Computed values

PBEsol run on fluorite cadmium fluoride, at 8 GPa finished: reciprocal of the direction-averaged inverse hole effective mass = 2.820 mₑ
rev-vdW-DF2 run on h-boron nitride (P63/mmc), uniaxially strained by +1.5% along [1-100] finished: calculated minimum vertical band gap = 3.476 eV; vs experimental value: BN (hexagonal (h-BN), P63/mmc): smallest direct gap = 6.45 eV (film, doped, 300 K, photocurrent excitation spectroscopy)
vdW-DF-C09 run on Hf1 S4 V1 (P-6m2), magnetic moments reversed on every other (10-10) plane (remark: doubtful: it includes the strain energy of another functional's geometry) finished: energy relative to the solution obtained from ferromagnetic initial spins = 28.52 meV per V atom
PET-MAD-S 1.6+D3(BJ) (machine-learned potential) run on antimony telluride (Sb2Te3) (R-3m), -3% isotropic strain within the (0001) plane finished: mean atomic volume = 31.7 Å3/atom; vs experimental value: unstrained Sb2Te3 (R-3m): volume = 31.24 Å³/atom (diffraction)
PBEsol run on Ge4 Ni1 Ru1 (R-3m), lattice fixed to that of RuNiSi4 finished: mean density of states in a window of roughly ±0.2 eV centred on EF = 0.352 states/eV per atom
PBE run on wurtzite zinc sulfide, uniaxially strained by +3% along [1-100] finished: CBM effective mass = 0.17 mₑ; vs experimental value: unstrained ZnS (P63mc): electron mass = 0.28 m_e (experimental value quoted from Madelung's 1992 compilation)
LDA run on Nb3 Pb1 (Pm-3n), lattice fixed to that of Nb3Al (remark: doubtful: the average over energy may be far from the value at the Fermi level itself, and can even change the other way) finished: mean density of states in a window of roughly ±0.2 eV centred on EF = 1.286 states/eV per atom
r2SCAN run on Mo1 O6 W1 (Imma) finished: distance from tungsten to the furthest atom in its first coordination sphere = 1.901 Å
PBE0@PBE run on SrPbF4 (R-3m) finished: calculated band gap Eg = 6.72 eV
PBE+U run on As1 Bi1 Cs2 O4 (C2) finished: CBM effective mass = 0.88 mₑ
MACE-MPA-0 (machine-learned potential) run on Ge3Si (P-6m2) finished: K0 = 78 GPa
PET-OMAD-S (machine-learned potential) run on InBAs2 (P-4m2) finished: K0 = 80 GPa
PET-OMat-S (machine-learned potential) run on Al2NAs (P3m1) (remark: doubtful: it includes the strain energy of another functional's geometry) finished: formation energy per atom = -0.41 eV/atom
PET-OMAD-S (machine-learned potential) run on Ga2 In1 P3 (P3m1), -3.6% isotropic strain within the (11-20) plane finished: lowest Γ-point phonon frequency excluding acoustic modes (imaginary reported as negative) = 45.11 cm⁻¹
rigid-ion Morse (force field) run on spinel cobalt orthosilicate, uniaxially strained by +2% along [001] finished: mean atomic volume = 9.8 Å3/atom; vs experimental value: unstrained Co2SiO4 (Pnma): volume = 10.57 Å³/atom (diffraction)
GW (G₀W₀@PBEsol) run on WMoSe4 (P-6m2) finished: calculated band gap Eg = 1.30 eV; vs experimental value: Mo0.5W0.5Se2 (monolayer, P63/mmc): optical gap = 1.57 eV (monolayer, 300 K, photoluminescence)